DFT results

Crystal & Symmetry & System & expt. & Method & Result \\
\hline
Co4PtNi & P6/mmm & - & - & EAM (force field) & elastic constant C44 30.25 GPa; Poisson's ratio (Hill average) 0.365; longitudinal speed of sound in a polycrystal 4.954 km/s; transverse speed of sound in a polycrystal 2.287 km/s; elastic Debye temperature 340.1 K \\
CoPtNiSi3 & R3m, #160 & - & - & PET-OMat-S (machine-learned potential) & elastic constant C44 47.84 GPa; Poisson's ratio (Hill average) 0.444; longitudinal speed of sound in a polycrystal 4.649 km/s; transverse speed of sound in a polycrystal 1.482 km/s; elastic Debye temperature 208.9 K \\
tetrataenite (NiFe) & - & - & NiFe (alloy, Fm-3m): Debye temperature = 419 K (from elastic constants, from low-temperature single-crystal elastic constants) & PET-OMat-S (machine-learned potential) & elastic constant C44 121.6 GPa; Poisson's ratio (Hill average) 0.287; longitudinal speed of sound in a polycrystal 5.793 km/s; transverse speed of sound in a polycrystal 3.165 km/s; elastic Debye temperature 469.8 K \\
Zr6CN & P312, #149 & - & - & PET-OMAD-S (machine-learned potential) & elastic constant C44 60.65 GPa; highest zone-centre vibration of the computed cell 557.2 cm⁻¹; Poisson's ratio (Hill average) 0.292; longitudinal speed of sound in a polycrystal 5.500 km/s; transverse speed of sound in a polycrystal 2.981 km/s; elastic Debye temperature 378.8 K \\
Y2ZnAl & P4/mmm, #123 & - & - & PET-OMAD-S (machine-learned potential) & elastic constant C44 54.66 GPa; Poisson's ratio (Hill average) 0.259; longitudinal speed of sound in a polycrystal 4.587 km/s; transverse speed of sound in a polycrystal 2.617 km/s; elastic Debye temperature 307.8 K \\
wurtzite indium monophosphide & P6_3mc, #186 & - & InP (F-43m): Poisson's ratio = 0.36, longitudinal speed of sound = 5.13 km/s; InP (cubic, F-43m): Knoop hardness = 535 kgf/mm² (298 K); InP (zincblende, F-43m): transverse speed of sound = 3.103 km/s (300 K, one of two shear modes), Debye temperature = 420 K (273 K, calorimetric) & DFT-HSE06 & elastic constant C44 29.89 GPa; Poisson's ratio (Hill average) 0.274; Vickers hardness (empirical estimate) 5.377 GPa; longitudinal speed of sound in a polycrystal 4.928 km/s; transverse speed of sound in a polycrystal 2.748 km/s; elastic Debye temperature 308.8 K \\
Os4Ga & I4/m, #87 & - & - & PET-MAD-S 1.6 (machine-learned potential) & elastic constant C44 181.4 GPa; highest zone-centre vibration of the computed cell 212.0 cm⁻¹; Poisson's ratio (Hill average) 0.292; longitudinal speed of sound in a polycrystal 5.191 km/s; transverse speed of sound in a polycrystal 2.814 km/s; elastic Debye temperature 387.6 K \\
GaAlSeS & P3m1, #156 & - & - & SevenNet-0+D3(BJ) (machine-learned potential) & elastic constant C44 5.83 GPa; Poisson's ratio (Hill average) 0.265 \\
FrZnAs & P-6m2, #187 & - & - & DFT-HSE06 & elastic constant C44 12.16 GPa; Poisson's ratio (Hill average) 0.230; longitudinal speed of sound in a polycrystal 3.046 km/s; transverse speed of sound in a polycrystal 1.804 km/s; elastic Debye temperature 187.1 K \\
InBiTeSe & R-3m, #166 & 2/2 superlattice & - & DFT-PBEsol & elastic constant C44 40.04 GPa; Poisson's ratio (Hill average) 0.266; longitudinal speed of sound in a polycrystal 3.096 km/s; transverse speed of sound in a polycrystal 1.749 km/s; elastic Debye temperature 187.3 K \\